Simulation summary

WMo3Te8 (tungsten molybdenum telluride) in No. 44
functional: PBE
remark: doubtful
electron effective mass m*: 0.48 m_0

AlIn3NSb3 in No. 160
functional: HSE06
computed band gap: 0.00 eV

GeSi3O8 in No. 65, +1.6% (001) biaxial strain
functional: PBE0@PBE
computed smallest direct gap: 6.491 eV

Sb2SeTe2 in No. 160, uniaxial strain ε = -0.5% along [1-100]
functional: PET-MAD-S 1.6+D3(BJ) (machine-learned potential)
cell volume per atom: 30.6 Å³ per atom
experimental value: unstrained Sb2SeTe2 (R-3m): volume 30.32 Å³/atom (302 K, diffraction)

TiNb6N7 (titanium niobium nitride) in No. 166
functional: LAK
computed band gap: 0.00 eV

Li2NbBiO6 (lithium niobium bismuth oxide) in No. 148, +1.5% [0001] uniaxial strain, lateral dimensions fixed
functional: PBE0@PBE
computed band gap: 3.54 eV

Ca4AsBiO in No. 107
functional: PBE
lowest optical-branch frequency at the BZ center (negative for an imaginary mode): 71.40 cm-1

GaAlN2 (gallium aluminum nitride) in No. 156, P3m1-ordered, unlike-pair fraction 50%
functional: optB86b-vdW
remark: doubtful: it includes the strain energy of another functional's geometry
energy relative to the P3m1 ordering with 25% unlike pairs: 1.080 meV per atom

SrCa3Si8 in C222, -3.6% uniaxial strain along [010]
functional: PBE+SOC
DOS within ~0.4 eV of EF: 0.299 states/eV per atom

Mg2MnRhNi4C2 in No. 139
functional: PBEsol
remark: not the ground state
formation enthalpy: -0.16 eV atom⁻¹

Al5P2As2Sb in No. 44
functional: LDA
cell volume per atom: 22.6 Å³ per atom

perovskite HgTiO3 in No. 167
functional: PBEsol
cell volume per atom: 11.3 Å³ per atom

MnFePt2Ni4 intermetallic in No. 12, uniaxial strain ε = +1.5% along [001]
functional: RPBE
DOS within ~0.2 eV of EF: 0.714 states/eV per atom
degree of spin polarisation around EF: -44.19 %
largest atomic spin magnetic moment: 3.488 Bohr magnetons

GaSe, sheet, +1.5% biaxial strain in its plane
functional: PBEsol+D3
EA: 3.98 eV

Ba2BiNbO6 (barium bismuth niobium oxide) in No. 38
functional: PBEsol
remark: doubtful
orientationally averaged effective hole mass (harmonic average): 0.350 m_0

K3MoBr6 in Fm-3m, on the lattice of K3MoCl6
functional: PBEsol
largest atomic spin magnetic moment: 2.232 Bohr magnetons

defect chalcopyrite ZnGa2S4 in I-4, +1% uniaxial strain along [100]
functional: GLLB-SC
electron effective mass m*: 0.25 m_0

HfZrS4 (hafnium zirconium sulfide) in No. 164, -1.6% (0001) biaxial strain
functional: LDA
cell volume per atom: 20.4 Å³ per atom

CdInGaO4 (cadmium indium gallium oxide) in No. 74, -2.25% (100) biaxial strain
functional: LDA
electron effective mass m*: 0.16 m_0

Ba4BiSb (barium bismuth antimonide) in No. 65
functional: MACE-MPA-0 (machine-learned potential)
B0: 22 GPa

SnSi7 (tin silicide) in No. 146
functional: PBEsol
ρ: 3.394 g/cm3
average nearest-neighbor distance: 2.379 angstrom
cell parameter a: 9.644 angstrom
c: 5.745 angstrom
mean bond length between the Sn site and its 4 nearest neighbours: 2.611 angstrom

BaPbZr2O6 (barium lead zirconium oxide) in No. 99
functional: PBEsol+U
remark: doubtful
electron effective mass m*: 0.53 m_0

SnSi2Ge3 in No. 119, +1.5% (001) biaxial strain, out-of-plane dimension fixed
functional: PBE
lowest optical-branch frequency at the BZ center (negative for an imaginary mode): 65.08 cm-1

AlMn intermetallic in No. 221
functional: PBEsol
ρ: 5.494 g/cm3
average nearest-neighbor distance: 2.524 angstrom
cell parameter a: 2.915 angstrom
mean bond length between the Al site and its 8 nearest neighbours: 2.524 angstrom
experimental value: a = 2.98 Å (CsCl type); AlMn (τ (L1_0), P4/mmm): density 5.2 g/cm³